Computed values

## Ga₄PN₂Sb (space group R3m)
r2SCAN meta-GGA results
remark: doubtful: the cells may differ in a second way, such as a distortion that only some of them made, so their differences needn't come from the stated change; without LO-TO splitting
highest Γ-point phonon frequency: 701 cm-1

## CdHfO₃ (space group R3̄), +1.6% biaxial strain in the (10-10) plane
r2SCAN meta-GGA results
lowest zone-center optical phonon frequency (negative if imaginary): 100.2 cm-1

## Cu2HgCl2Br2 (space group C2)
HSE06 hybrid DFT results
calculated bandgap energy: 1.71 eV

## monoclinic CaGe₂O₅, -1% uniaxial strain along [010]
DFT (PBEsol) results
static relative permittivity: 12.2
measured: unstrained CaGe2O5 (phase not stated): static permittivity 10.9 (ceramic, at 10 GHz)

## ordered Sc₀.₈In₀.₂N (space group I4/m)
DFT (PBEsol) results
B0: 205 GPa

## ordered ScSb₀.₅P₀.₅ (space group P6₃/mmc)
SCAN+rVV10 results
ΔEf: -1.35 eV atom⁻¹

## Sr3CaO4 (space group P-43m)
DFT (PBEsol) results
B0: 69 GPa

## AgAlSe₂ (space group P4̄m2)
B1WC results
calculated minimum direct energy gap: 1.747 eV
measured: AgAlSe2 (I-42d): band gap 2.55 eV

## InMnGaF6 (space group P312), +1.5% biaxial strain in the (0001) plane
AM05 results
magnetic moment: 0.56 μ_B/atom

## ordered BBr₀.₅I₂.₅ (space group Pm), at 2 GPa
rVV10 results
remark: without LO-TO splitting
highest Γ-point phonon frequency: 713 cm-1

## ordered AlAs₀.₅Sb₀.₅ (space group P3m1), -1% biaxial strain in the (0001) plane
r²SCAN+rVV10 results
calculated minimum direct energy gap: 0.818 eV

## Cs3TaTe2Po2 (space group Fmm2)
r2SCAN meta-GGA results
V/N: 50.9 Å³ per atom